Computed values

| Formula | Symmetry | Method | Remark | Bulk elastic modulus [GPa] | measured |
|---|---|---|---|---|---|
| Li₂MgCoN₂ | #160 | PBEsol | not the ground state | 113 | - |
| W₂ZnC | #166 | PET-OMAD-S (machine-learned potential) | - | 212 | - |
| Nb₈Au | #139 | PET-OMAD-S (machine-learned potential) | - | 161 | - |
| V₂AlN | #194 | PET-OMat-S (machine-learned potential) | - | 163 | - |
| Lu₂TeS | #166 | PET-OMat-S (machine-learned potential) | - | 79 | - |
| V₂TaIr₉ | #123 | r2SCAN | - | 348 | - |
| Ga₄B₂As₅Sb | #156 | PBEsol | - | 77 | - |
| thallium bismuth sulfide | #160 | r2SCAN | - | 39 | TlBiS2 (R-3m): bulk modulus = 37.65 GPa (powder, equation of state under pressure) |